{"formula": "PbSnZnS3", "sg": "I4mm", "xc": "PET-OMAD-S (machine-learned potential)", "E_form [eV per atom]": -0.48}
{"formula": "BaCuRuAs₂", "sg": "I-4m2, No. 119", "xc": "PBE", "calculated density [g/cm³]": 6.902, "⟨dNN⟩ [angstrom]": 2.658, "cell length a [angstrom]": 4.140, "lattice parameter c [angstrom]": 12.69, "average distance from the Ru site to its 4 nearest neighbors [angstrom]": 2.457}
{"formula": "Al₂TaNbO₈", "sg": "Imm2, No. 44", "xc": "PBE+U", "computed band gap [eV]": 2.36}
{"formula": "Pb2SSe", "sg": "P4/mmm", "xc": "r²SCAN", "cell length a [angstrom]": 4.301, "lattice parameter c [angstrom]": 6.079, "calculated density [g/cm³]": 7.759, "⟨dNN⟩ [angstrom]": 3.039, "shortest Se–neighbor distance in the first coordination shell [angstrom]": 3.039, "largest Se–ligand distance in the first coordination shell [angstrom]": 3.041}
{"formula": "Cr₂WMoN₄", "sg": "P3m1, No. 156", "case": "P3m1 order with 14% unlike pairs", "xc": "LDA", "remark": "doubtful: it includes the strain energy of another functional's geometry", "E_form [eV per atom]": -0.77}
{"formula": "zinc-blende beryllium monosulfide", "xc": "PBE", "remark": "doubtful: the result may have an error that comes from the set-up or the analysis", "electron effective mass m* [m₀]": 0.37}
{"formula": "La2FeAlO6", "sg": "R-3", "case": "+1.2% uniaxial strain along [1-100]", "xc": "PBEsol", "remark": "doubtful", "electron effective mass m* [m₀]": 2.03}
{"formula": "LaSiGeTaO8", "sg": "I-4m2", "xc": "PBEsol", "average volume per atom [Å3/atom]": 12.3}
{"formula": "B₂NP", "sg": "P3m1, No. 156", "xc": "WC", "computed direct band gap [eV]": 0.915}
{"formula": "α-cristobalite SiO2", "sg": "P41212", "case": "+1.2% uniaxial strain along [100]", "measured": "unstrained SiO2 (P42/mnm): optical gap 8.75 eV (single crystal, 290 K, optical absorption threshold)", "xc": "PBE0@PBE", "computed direct band gap [eV]": 8.139}
{"formula": "Cd₂SeTe", "sg": "P3m1, No. 156", "case": "+1.6% biaxial strain in the (0001) plane", "xc": "PBE", "cell length a [angstrom]": 4.604, "lattice parameter c [angstrom]": 7.327, "calculated density [g/cm³]": 5.325, "⟨dNN⟩ [angstrom]": 2.748, "shortest Te–neighbor distance in the first coordination shell [angstrom]": 2.843, "largest Te–ligand distance in the first coordination shell [angstrom]": 2.873}
{"formula": "YSc2N3", "sg": "Immm", "xc": "PBE", "remark": "doubtful: the gap is so narrow that the bands may be crossed or inverted", "computed band gap [eV]": 0.04}